Computed values

r²SCAN predicts that orthorhombic GaRu₃NbTi (space group Amm2) (ε_[001] = -1.5%, uniaxial) has a V/N of 14.5 Å3/atom.
r²SCAN predicts that tetragonal ZnHfSc₂N (space group P4/mmm) has a V/N of 16.7 Å3/atom.
r2SCAN+D3(BJ) gives monoclinic PtS₂Cl₂ (space group C2/m) (ε_[010] = +1.6%, uniaxial) a V/N of 20.9 Å3/atom.
PBEsol+D3 gives orthorhombic Al₃NP₂ (space group Imm2) (at 10 GPa) a V/N of 15.2 Å3/atom.
WC gives hexagonal ZnAgIn (space group P6̄m2) a V/N of 18.9 Å3/atom.
r²SCAN gives BaSrLa2I10 (space group C2) a V/N of 40.4 Å3/atom.
HSE predicts that D022 Pd₃Ta (space group I4/mmm) (-1.5% isotropic strain within the (001) plane) has a V/N of 14.9 Å3/atom. When unstrained Pd3Ta (I4/mmm) is measured, the volume is 15.01 Å³/atom (diffraction).
DFT-LDA predicts that orthorhombic Ni₂In₃ (space group Immm) has a V/N of 17.3 Å3/atom. Experiment gives Ni2In3 (P-3m1) a volume of 17.65 Å³/atom (diffraction).
SevenNet-0 (machine-learned potential) gives Nb6CN2 (space group P-31m) a V/N of 14.0 Å3/atom.
LC-ωPBE gives trigonal ordered Cs₁.₅Na₀.₅WO₄ (space group P3̄m1) a V/N of 21.1 Å3/atom.
MACE-MPA-0 (machine-learned potential) predicts that cubic MnHf₃O (space group Pm3̄m) has a V/N of 17.2 Å3/atom.
TM predicts that hexagonal ordered Mo₂CSi₀.₅Ge₀.₅ (space group P6̄m2) has a V/N of 12.9 Å3/atom.
GGA-PBEsol predicts that rhombohedral In₅N₄P (space group R3m) (at 20 GPa) has a V/N of 15.1 Å3/atom.
GGA-PBEsol predicts that trigonal VTi₂C₂Si (space group P3m1) has a V/N of 11.2 Å3/atom.
SG4 predicts that cubic Si (silicon) (space group Ia3̄) has a V/N of 17.6 Å3/atom. As measured, it has a volume of 18.26 Å³/atom (diffraction).
GGA-PBEsol predicts that monoclinic AuRb₄Br₂Cl (space group P2/m) has a V/N of 38.9 Å3/atom.